Simulation summary

r2SCAN+rVV10 gives CeNb$_{2}$Sb$_{4}$ (Pbcm) a formation energy from the elements of -0.5 eV/atom.
HSE06 predicts that SrLa2MoO7 (P21/c) has a calculated band gap of 3.9 eV.
r2SCAN predicts that KYS2 (I41/amd) has a volume of 25 Å^3/atom. When KYS2 (R-3m) is measured, the volume is 25.54 Å³/atom (293 K, diffraction).
r2SCAN+rVV10 predicts that Hg2CdSeS2 (Cmc21) has a calculated band gap of 0.2 eV.
r2SCAN gives Ag3RhHfO5 (C2/m) a formation energy from the elements of -1.4 eV/atom.
r2SCAN predicts that Mn$_{11}$Pd$_{21}$ (P4/mmm) has a density of 9.92 g/cm3, a formation energy ΔE$_{cp}$ relative to the most competing phases of 22 meV/atom, an atomization energy per atom of 4.24 eV/atom and an electronic DOS g(E$_{F}$) of 0.45 per eV per atom.
r2SCAN+DMFT at 600 K with a fixed double counting predicts that LiCuMg$_{5}$NiO$_{8}$ (Immm) (double counting: fixed, bands: r2scan, kelvin: 600) has a relative DMFT spectral weight of the magnetic ions at the poorer gap edge (taken as 0 for no gap or a gap set by a wide band) of 0.00 %.
r2SCAN+rVV10 gives Sb$_{5}$B$_{24}$O$_{2}$N$_{22}$Br$_{6}$F (P1) a volume of 14 Å^3/atom.